| Formula | Symmetry | Theory | Volume [Å³ per atom] | lab value |
|---|---|---|---|---|
| GaAl4As5 | Cmc21 | r2SCAN+rVV10 | 22.7 | - |
| Ta2Zn3Al14Ge | R-3m | r²SCAN | 15.8 | - |
| InSiSe3 | R-3 | rev-vdW-DF2 | 25.1 | - |
| GaHf2(CN2)N3 | P-6m2 | r²SCAN | 12.0 | - |
| Hf2Nb9Tc | P4/mmm | r²SCAN | 18.2 | - |
| Cs3In6Sb2As4 | Immm | r2SCAN+rVV10 | 33.0 | - |
| NaAlSn5 | P21 | r2SCAN+rVV10 | 31.6 | - |
| ScIn2S4 | Imma | r2SCAN+rVV10 | 23.0 | - |
| ZnBeTe2 | P-4m2 | HSE06 | 25.6 | - |
| TiTaO4 | F222 | r2SCAN+U | 12.6 | - |
| Zn2SeS | P-4m2 | r²SCAN | 21.1 | - |
| BeFeSiO4 | R3 | r2SCAN+U | 10.7 | - |
| MoTc2Si | Ama2 | r²SCAN | 14.0 | - |
| Rb6MnInO6 | P21 | r2SCAN+U | 21.3 | - |
| LiSbO2 | C2/c | r2SCAN+rVV10 | 14.1 | - |
| ThNF (thorium nitride fluoride) | R-3m | r²SCAN | 15.7 | - |
| La4BiPdSe3 | R3m | r2SCAN+rVV10 | 28.9 | - |
| monoclinic tantalum trisulfide | P21/m | vdW-DF3-opt2 | 18.7 | volume = 18.55 Å³/atom (293 K, diffraction) |
| LiCu2S2 | I-42d | r²SCAN | 15.4 | - |
| Sc2PdAg | Fm-3m | PBEsol | 18.3 | - |
| Sc4GeS3 | I4/mmm | r²SCAN | 18.5 | - |
| AgBiS2 | P3121 | r²SCAN | 23.3 | AgBiS2 (P-3m1): volume = 22.79 Å³/atom (diffraction) |
| CaNi2Cu2Al | Cmmm | r²SCAN | 14.7 | - |
| MgIn2GeAsP3 | Cm | HSE06 | 24.5 | - |